Calculated properties

Task: estimate the DFT-PBE result for a sheet of Sn3S2Se4 (R3) (2 layers).
Answer: directional harmonic mean hole mass ⟨1/mh*⟩⁻¹ 0.420 mₑ

Q: What does r2SCAN+D3(BJ) give for 3R-MoS2?
A: The directional harmonic mean hole mass ⟨1/mh*⟩⁻¹ is 0.707 mₑ.
In experiments on MoS2 (2H, P63/mmc), the hole mass is 0.8 m_e (in the basal plane, 20 K, ARPES).

Task: estimate the optB88-vdW result for scandium aluminum indium nitride (Sc2AlInN4) (Cmmm).
Answer: directional harmonic mean hole mass ⟨1/mh*⟩⁻¹ 0.286 mₑ, arithmetic mean of the Voigt and Reuss shear moduli 134.2 GPa, VRH-averaged elastic modulus E 325.6 GPa, highest zone-center phonon frequency of the computed cell 638.7 cm-1 and ΔH_mix relative to Sc3InN4 (Cmmm) and Al3InN4 (Cmmm) 31.77 meV atom⁻¹

Q: What does rev-vdW-DF2 give for Zn2PI (R3m)?
A: The directional harmonic mean hole mass ⟨1/mh*⟩⁻¹ is 0.216 mₑ.

Task: estimate the DFT-PBEsol result for In3Al2P4Sb (Cm).
Answer: directional harmonic mean hole mass ⟨1/mh*⟩⁻¹ 0.321 mₑ, arithmetic mean of the Voigt and Reuss shear moduli 33.56 GPa, VRH-averaged elastic modulus E 86.23 GPa, Poisson's ratio (Hill) 0.285 and Vickers hardness (empirical model) 5.068 GPa

Q: What does DFT (LDA) give for Ga3BP4 (P-43m)?
A: The directional harmonic mean hole mass ⟨1/mh*⟩⁻¹ is 0.309 mₑ.

Q: What does revPBE give for ScInGeSiO7 (P1)?
A: The directional harmonic mean hole mass ⟨1/mh*⟩⁻¹ is 2.304 mₑ.

Task: estimate the DFT-PBEsol result for hafnium zirconium oxide (HfZrO4) (I-4m2) (remark: doubtful).
Answer: directional harmonic mean hole mass ⟨1/mh*⟩⁻¹ 1.108 mₑ

Q: What does DFT-r2SCAN give for Cs2Pb2Br3Cl3 (Fmmm)?
A: The directional harmonic mean hole mass ⟨1/mh*⟩⁻¹ is 0.197 mₑ.

Q: What does PBEsol+D3 give for K2BiSbO6 (R3) (remark: doubtful)?
A: The directional harmonic mean hole mass ⟨1/mh*⟩⁻¹ is 4.463 mₑ.

Task: estimate the PW91 result for Ga2AlP2As (P3m1).
Answer: directional harmonic mean hole mass ⟨1/mh*⟩⁻¹ 0.193 mₑ

Task: estimate the vdW-DF result for Ba5Ta2Nb2O15 (P-3m1).
Answer: directional harmonic mean hole mass ⟨1/mh*⟩⁻¹ 1.496 mₑ

Q: What does PBE+D3(BJ) give for PbSnI4 (P2/m)?
A: The directional harmonic mean hole mass ⟨1/mh*⟩⁻¹ is 0.696 mₑ, the arithmetic mean of the Voigt and Reuss shear moduli is 7.13 GPa and the VRH-averaged elastic modulus E is 18.32 GPa.

Q: What does DFT-PBEsol give for Zn4SnSiGe2N8 (P1)?
A: The directional harmonic mean hole mass ⟨1/mh*⟩⁻¹ is 0.540 mₑ and the ΔH_mix relative to Zn2SnGeN4 (Pc) and Zn2SiGeN4 (Pc) is -0.959 meV atom⁻¹.

Q: What does DFT-PBE give for potassium sodium palladium hydride (KNaPdH4) (I-4m2) (remark: doubtful)?
A: The directional harmonic mean hole mass ⟨1/mh*⟩⁻¹ is 2.934 mₑ.

Task: estimate the mBJ result for SnSiO4 (C2).
Answer: directional harmonic mean hole mass ⟨1/mh*⟩⁻¹ 2.931 mₑ